monoclinic Cs4Pb4I3Cl9 (Pm), +1% (100) biaxial strain | r²SCAN | longest Pb bond length in the first coordination shell: 3.453 Å | (100) out-of-plane strain: -1.056 %
SnPtSSe3 (Pm) | HSE06+D3 | ρ: 7.055 g/cm3 | mean nearest-neighbour (NN) spacing: 2.480 Å | a: 5.771 Å | unit-cell edge length b: 3.714 Å | cell length c: 6.403 Å | conventional unit-cell parameter β: 91.70 deg
rhombohedral CuAg2PCl6 (R3) | HSE06+D3 | atomic volume: 32.9 A^3/atom
beta-Sn (I41/amd), +2.4% uniaxial strain along [001] | r²SCAN | a: 5.828 Å | cell length c: 3.292 Å | ρ: 7.051 g/cm3 | mean nearest-neighbour (NN) spacing: 3.028 Å | shortest Sn–neighbor distance in the first coordination shell: 3.028 Å | longest Sn bond length in the first coordination shell: 3.292 Å [experimental value: unstrained Sn (tetragonal, I41/amd): a = 5.832, c = 3.182 Å (powder, 298 K, X-ray diffraction); unstrained Sn (white (β), I41/amd): density 7.28 g/cm³ (298 K)]
monoclinic In2Ga3P4Sb (Cm) | r²SCAN | average electron effective mass: 0.09 mₑ
CdSe (P42/mnm), +1.5% biaxial strain in the (100) plane | PBE0 | computed bandgap energy: 2.05 eV [experimental value: unstrained CdSe (phase not stated): band gap 1.7 eV (bulk macrocrystals)]
monoclinic BaVMnP2 (C2) | PBEsol | ΔEf: -0.85 eV/atom
IrNiP (P4/nmm) | HSEsol | density of electronic states g(E) within roughly 0.2 eV on either side of the Fermi level: 0.058 states/eV per atom
rhombohedral W3Si4C7 (R3m), under 7.5 GPa pressure | PET-OMat-S (machine-learned potential) | atomic volume: 11.1 A^3/atom
monoclinic Ta2Re4W (C2/m) | LDA | computed bandgap energy: 0.00 eV
orthorhombic MnAlSi (Pnma) | r²SCAN+rVV10 (remark: doubtful) | average electron effective mass: 1.05 mₑ
tetragonal BaLuCuFeO5 (P4mm), -0.75% uniaxial deformation along [110] | r²SCAN (remark: not the ground state) | a: 3.837 Å | cell length c: 7.753 Å | ρ: 7.445 g/cm3 | mean nearest-neighbour (NN) spacing: 2.057 Å | shortest Cu–neighbor distance in the first coordination shell: 1.925 Å | longest Cu bond length in the first coordination shell: 1.925 Å [experimental value: unstrained BaLuCuFeO5 (P4mm): a = 3.85, c = 7.637 Å (diffraction)]
orthorhombic Pt5Zn3 (Pbam) | HSE03 | density of electronic states g(E) within roughly 0.4 eV on either side of the Fermi level: 0.410 states/eV per atom
hexagonal ScAuSn (P-62m) | PBEsol | density of electronic states g(E) within roughly 0.2 eV on either side of the Fermi level: 0.610 states/eV per atom | polycrystalline shear modulus in the Voigt-Reuss-Hill approximation: 36.87 GPa | modulus of elasticity (Hill average): 98.85 GPa | elastic constant C11: 159.1 GPa | elastic constant C12: 74.90 GPa | elastic constant C13: 84.95 GPa
BaHgP (P63/mmc) | RPA@r²SCAN (remark: doubtful: it includes the strain energy of another functional's geometry) | ΔEf: -0.60 eV/atom
tetragonal Mg3Y4Ga (P4/mmm) | v2-sregTM | computed bandgap energy: 0.00 eV